Simulation summary

2H-MoSe2 [P63/mmc]
functional: r2SCAN+D3(BJ)
a-axis length: 3.301 Å
lattice parameter c: 13.01 Å
experimental value: a = 3.292, c = 12.936 Å (X-ray diffraction)

PdZrWSe6, atomically thin sheet
functional: r²SCAN
a-axis length: 3.418 Å
lattice parameter b: 19.16 Å
thickness between the outermost atoms: 3.897 Å

Sc3Ru3Ge2Si [P-62m, #189]
functional: r²SCAN
a-axis length: 6.957 Å
lattice parameter c: 3.382 Å
density: 7.160 g/cm3
mean NN distance: 2.572 Å
separation of the closest pair of atoms: 2.409 Å

Mo5S7SeTe2 [Cm, #8]
functional: r2SCAN+D3(BJ)
a-axis length: 13.12 Å
lattice parameter b: 3.255 Å
lattice parameter c: 14.70 Å
density: 5.812 g/cm3
mean NN distance: 2.444 Å
interaxial angle β in the conventional cell: 109.1 deg

InAl2P2Sb [Cm, #8], Se substitutional on P (SeP) (next to 3 Al and 1 In), substituted fraction x = 1/12
functional: r²SCAN
a-axis length: 13.58 Å
lattice parameter b: 4.164 Å
lattice parameter c: 5.849 Å
average distance from the dopant site to its 4 nearest neighbors: 2.614 Å
atomic volume change ΔΩ/Ω_0: 0.784 %

SrPdSi [P2_13, #198]
functional: r²SCAN
a-axis length: 6.527 Å
experimental value: a = 6.5 Å

CuNb2O6 [P-1]
functional: HSE06
remark: not the ground state
a-axis length: 3.844 Å
lattice parameter b: 5.149 Å
lattice parameter c: 6.495 Å
density: 5.105 g/cm3
mean NN distance: 1.857 Å
separation of the closest pair of atoms: 1.778 Å
experimental value: CuNb2O6 (phase not stated): density = 5.6 g/cm³

Pd2AuTe6 [P-31m]
functional: r²SCAN
a-axis length: 7.133 Å
lattice parameter c: 5.176 Å